When TiW3(110) surface (space group Fm-3m, No. 225) (4.4 Å film) is calculated with DFT-PBEsol, the theoretical band gap E_g is 0.0 eV.
When W2Cr(001) surface (space group Cmcm, No. 63) (8.7 Å film) is calculated with MACE-MPA-0 (machine-learned potential), the surface formation energy is 3.0 J m-2.
We ran DFT-HSE06 on neutral silver on the silicon site (Ag_{Si}) (site 1 of 3) in La2Ni3AgSi4 (space group P-4m2, No. 115) (30-atom cell) and found that its electronic DOS in a window of about ±0.4 eV centered on the Fermi energy is 0.412 states/eV per atom.
We ran DFT-HSE06 on an antimony-for-selenium substitution (Sb_{Se}) in a sheet of bismuth selenide bromide (1 in 12) (remark: doubtful) and found that its electron affinity χ is 6.0 eV.
When Tl substituting for Sn in alpha-SnO (space group P4/nmm) (1 in 16) is calculated with r2SCAN+rVV10, the electronic DOS in a window of about ±0.4 eV centered on the Fermi energy is 0.077 states/eV per atom.
We ran DFT-PBEsol on an iron-for-zinc substitution (Fe_{Zn}) (site 1 of 3) in CdZn5Se6 (space group C222, No. 21) (1 in 10) (remark: doubtful: it relaxed to a cell whose proportions differ from the given one's by over 8%) and found that its M_tot per cell is 4 Bohr magnetons and its largest on-site spin moment is 3.198 Bohr magnetons.
When a 2D sheet of disodium hexachloropalladate (space group R-3, No. 148) (2 layers) is calculated with PBEsol+DMFT, the largest screened d-shell local moment in the paramagnetic phase is 0.000 Bohr magnetons and the max. d-shell μ_inst is 1.070 Bohr magnetons.
We ran EAM (force field) on Fe2Ni5 (space group C2/c, No. 15) (remark: without LO-TO splitting) and found that its maximum zone-center phonon frequency (no LO-TO splitting) is 297 cm-1.
When WRu5Si4 (space group P4/mmm, No. 123) is calculated with MACE-MPA-0 (machine-learned potential), the elastic modulus C44 is 109.2 GPa and the ν_VRH is 0.316.
We ran rVV10 on a 2D sheet of ZrSn3Se8 (space group P2/m, No. 10) (1 layer) and found that its ΔE_f is -0.4 eV atom⁻¹.
We ran DFT-r2SCAN on the (100) surface of K4OBr2 (space group I4/mmm) (5.1 Å film) and found that its theoretical lowest direct bandgap is 1.612 eV.
We ran DFT-r2SCAN on Sr4SnO6 (space group R-3c, No. 167) and found that its ΔE_f is -2.8 eV atom⁻¹.
We ran DFT-r2SCAN on Pd3AuZn4 (space group P4/mmm) and found that its unit-cell parameter a is 2.926 Å, its c lattice constant is 13.41 Å, its density is 11.24 g cm⁻³, its nearest-neighbor distance averaged over all atoms is 2.648 Å and its closest atom–atom distance is 2.630 Å.
We ran DFT-r2SCAN on TaNb4Mo5 (space group P4/mmm, No. 123) and found that its electronic DOS in a window of about ±0.2 eV centered on the Fermi energy is 0.629 states/eV per atom.
We ran vdW-DF-cx on BaFe2Se4(101) surface (space group I4/m, No. 87) (4.3 Å film) (remark: not the ground state; doubtful) and found that its electronic DOS in a window of about ±0.2 eV centered on the Fermi energy is 0.985 states/eV per atom.
When KCN6O2 (space group P-1, No. 2) is calculated with MS1, the theoretical lowest direct bandgap is 3.479 eV.
When Cr2As(100) surface (space group P4/nmm, No. 129) (10.5 Å film) is calculated with DFT (LDA) (remark: doubtful), the electron work function is 4.7 eV.
When Ir5Co(10-10) surface (space group P-62m, No. 189) (4.0 Å film) is calculated with PBEsol+DMFT (remark: not the ground state), the largest screened d-shell local moment in the paramagnetic phase is 1.224 Bohr magnetons, the max. d-shell μ_inst is 1.761 Bohr magnetons and the m*/m_band is 1.613.
We ran r2SCAN+rVV10 on Fr2NaFeCl6 (space group Fm-3m, No. 225) and found that its largest on-site spin moment is 4.073 Bohr magnetons.
We ran DFT-PBEsol on Y2PdGe(010) surface (space group Amm2, No. 38) (7.7 Å film) and found that its theoretical band gap E_g is 0.0 eV.
Experiment gives WS2 (single-layer 2H, P63/mmc) a hole mass of 0.45 m_e (monolayer, doped, 85 K, ARPES). When 2H-tungsten(IV) sulfide (space group P63/mmc, No. 194) is calculated with rev-vdW-DF2, the hole effective mass m_h* harmonically averaged over directions is 0.687 m₀.
When Sr5Ca3Ni2S12 (space group R32, No. 155) is calculated with B1WC (remark: doubtful: it includes the strain energy of another functional's geometry), the formation energy referenced to the R-3c phases of Ca4NiS6 and Sr4NiS6 is 19.12 meV per atom.
We ran DFT (LDA) on the (10-10) surface of Ti2NiAl3 (space group P63/mmc) (8.8 Å film) and found that its magnetic moment per atom is 0.1 Bohr magnetons per atom.
We ran DFT (LDA) on a lead-for-aluminum substitution (Pb_{Al}) (site 2 of 3) in Al3P2As (space group Cmc21, No. 36) (1 in 36) (remark: doubtful: it includes the strain energy of another functional's geometry) and found that its ΔE_sub is 2.3 eV.
When a gallium-for-tin substitution (Ga_{Sn}) (site 1 of 2) in ZrSnS4 (space group P1, No. 1) (1 in 4) is calculated with HSE06+D3(BJ), the ΔE_sub is 1.1 eV.
When a neutral Ga vacancy (next to 8 Ta) in Ta6Ga5 (space group P63/mmc) (44-atom cell) is calculated with DFT-HSE06, the electronic DOS in a window of about ±0.4 eV centered on the Fermi energy is 0.334 states/eV per atom.
When a neutral palladium-site vacancy (V_{Pd}) (site 1 of 5) in CrPd14Ga (space group P4/mmm, No. 123) (32-atom cell) is calculated with DFT-r2SCAN, the mean outward relaxation of the nearest neighbours around the defect is -0.038 Å and the maximum host-atom displacement is 0.038 Å.
We ran PET-MAD-S 1.6 (machine-learned potential) on MgZrRhIn(110) surface (space group F-43m, No. 216) (7.0 Å film) and found that its surface formation energy is 1.2 J m-2.
When Cd4S3Te(11-20) surface (space group R3m, No. 160) (10.6 Å film) is calculated with DFT-r2SCAN, the electron affinity χ is 4.1 eV.
We ran MVS on AuCu3-type YbIn3(111) surface (13.2 Å film) and found that its electronic DOS in a window of about ±0.2 eV centered on the Fermi energy is 0.548 states/eV per atom.
When a silicon-for-gallium substitution (Si_{Ga}) (next to 1 In and 3 Se) in In4Ga2TeSe5 (space group P3m1, No. 156) (1 in 6) is calculated with HSE06+D3(BJ), the theoretical widest band gap in the vicinity of the Fermi level is 0.391 eV and the theoretical energy gap between occupied and unoccupied states is 0.000 eV.
When an yttrium-for-vanadium substitution (Y_{V}) in orthorhombic vanadia (space group Pmmn, No. 59) (1 in 8) is calculated with MS1, the M_tot per cell is 0.000 Bohr magnetons and the largest on-site spin moment is 0.408 Bohr magnetons.